First-principles data

formula & symmetry & system & theory & cell volume per atom [A^3/atom] & experiment \\
\hline
monoclinic CsRb2InF6 & No. 7 & - & r2SCAN & 20.6 & - \\
MgMn2Pd4Sb & P4/mmm & - & r2SCAN & 16.0 & - \\
tetragonal indium monofluoride & No. 129 & nonmagnetic calculation & r²SCAN+U & 19.9 & - \\
orthorhombic K2PtP2 & No. 63 & - & r2SCAN & 25.5 & - \\
orthorhombic CaCoIr2Si2 & No. 65 & - & r2SCAN & 15.2 & - \\
trigonal FeNbI6 & No. 162 & - & r²SCAN+U & 39.5 & - \\
Sr2RuH6 & Fm-3m & - & r2SCAN & 12.2 & volume = 12.19 Å³/atom (diffraction) \\
trigonal LiPdRhF6 & No. 163 & - & r2SCAN & 11.8 & - \\
cubic MgMn2Ru & No. 216 & - & r2SCAN & 14.8 & - \\
orthorhombic manganese tetraboride & No. 71 & - & r2SCAN & 7.3 & MnB4 (C2/m): volume = 7.33 Å³/atom (diffraction) \\
hexagonal KBaTa2S6 & No. 187 & - & r²SCAN+rVV10 & 23.6 & - \\
cubic Cs6SbOBr & No. 216 & - & r²SCAN+rVV10 & 41.4 & - \\
hexagonal GdLuAu2Si2 & No. 187 & - & r2SCAN & 19.9 & - \\
orthorhombic CaH2B2O5 & No. 31 & - & r²SCAN+rVV10 & 8.3 & - \\
tetragonal RbK2OI & No. 123 & - & r2SCAN & 31.4 & - \\
trigonal PbHfBr6 & No. 163 & - & r²SCAN+rVV10 & 32.4 & - \\